Calculated properties

At the r2SCAN level, ordered InP0.625Sb0.375 (Pm) shows an atomic volume of 29.0 A^3/atom.
At the PET-OMAD-S (machine-learned potential) level, InO (I4/mmm) (remark: without LO-TO splitting) shows a top zone-centre optical mode of 504 1/cm.
At the PET-OMat-S (machine-learned potential) level, Al2GaRuSc3Ge2 (Amm2) shows a softest optical mode frequency at q = 0 (negative if unstable) of 129.0 1/cm.
At the PBEsol level, B5N3PAs (Imm2) ((100)-plane biaxial strain: +4.5%) shows a strain-induced change in total energy of 54.21 meV atom⁻¹ and an average in-plane normal stress (+ tensile, − compressive) of 19.57 GPa.
At the PBEsol level, Ruddlesden-Popper Ba2SnO4 (I4/mmm) shows a directionally averaged lattice thermal conductivity κ_L at room temperature of 4.480 W m-1 K-1, a phonon thermal conductivity perpendicular to the c-axis at room temperature of 4.705 W m-1 K-1, a κ_L,c(300 K) of 4.030 W m-1 K-1 and a lattice thermal conductivity (κ_xx + κ_yy + κ_zz)/3 at room temperature with one isotope per element of 4.498 W m-1 K-1.
According to PBEsol, NiRh3Ca2 (R-3m) (uniaxially strained by -2% along [1-100]) (remark: without LO-TO splitting) has a top zone-centre optical mode of 275 1/cm.
According to rev-vdW-DF2, HgNi (Pm-3m) (remark: without LO-TO splitting) has a top zone-centre optical mode of 175 1/cm.
At the HSE06 level, Cd2Cu2Ba2S5 (C2/m) (uniaxially strained by -1% along [001]) shows a calculated min. direct gap of 2.191 eV. Experiment gives unstrained Cd2Cu2Ba2S5 (C2/m) a band gap of 2.21 eV (UV-vis diffuse reflectance).